Crystal, Space group, Method, Cell volume per atom [Å³/atom], experiment
BiCoTi, F-43m, r²SCAN, 17.9, -
KCa6O8, P21/m, r²SCAN, 15.2, -
NaOH·H2O, P21/c, r2SCAN+rVV10, 8.4, -
W4Nb9NaS2, P4/mmm, r²SCAN, 17.2, -
W3Sr4O13, P-1, HSE, 15.7, -
SnPdBaSe4, I4/mcm, r²SCAN, 31.1, -
ordered Cd0.5Zn0.5Ge0.5Si0.5N2, I-4, r²SCAN, 11.6, -
RuY3O7, C2221, r²SCAN, 12.9, -
Ti7Mg20O26, R3m, r²SCAN, 9.6, -
BeNi4Ta, R3m, r²SCAN, 11.0, -
Rb2La2S3, R-3m, vdW-DF-cx, 33.6, -
Ba3Pt2Te, P63/mmc, r2SCAN+rVV10, 35.4, -
PtIrOsMo, P2/m, DFT-LDA, 14.2, -
GaZnLiAs2, P-4m2, r2SCAN+rVV10, 19.2, -
ZrBa6O8, Fm-3m, r²SCAN, 20.9, -
Sn4InTi3Cs, P6/mmm, r2SCAN+rVV10, 25.1, -
Cd2Zn4N3H6F9, Pmn21, HSEsol, 12.1, -
Ni3CoO4, Pm-3m, r2SCAN+U, 9.3, -
In4AgCs, P4/nmm, r2SCAN+rVV10, 30.4, -
GaNiY2, Amm2, GGA-PBEsol, 21.2, -
Sn3CaF12, P21, r²SCAN, 16.9, -
Hf9Hg5C8, P-3m1, r²SCAN, 15.9, -
CdGa7Al7PbAs16, C2, r²SCAN, 23.6, -
W7Ge, P4/mmm, r²SCAN, 15.7, -
Mn2HfN3, C2/m, r²SCAN, 10.8, -
Ta4Cu2O11, C2/c, r²SCAN, 12.3, -
Cr6Al4Cd2Te15, P31m, r2SCAN+rVV10, 28.9, -
Na4B3C21, Amm2, r²SCAN, 10.7, -
Hg, P4/mmm, r²SCAN, 26.9, Hg (P21/c): volume = 45.13 Å³/atom (diffraction)
Ti10ScCuO22, C2/m, r2SCAN+U, 11.9, -
Co4NiTe10, C2/m, GGA-PBEsol, 21.5, -
KPt3In5Ga, Pmmn, r2SCAN+rVV10, 23.7, -